Computed values

Experimentally, Ba2OTe (P4/nmm) has an optical gap of 2.93 eV (for light polarised perpendicular to c, at an unstated temperature, by optical absorption, on a thin flake of a single crystal). When Ba2OTe (No. 129) is calculated with HSE06, the theoretical smallest direct band-gap energy Eg,dir is 2.65 eV.
We ran r²SCAN on LuAlO3 (R3c) and found that its ε_inf is 3.86, its lowest zone-centre optical mode frequency is 105 1/cm and its max. Gamma-point phonon frequency (incl. LO/TO splitting) is 777 1/cm.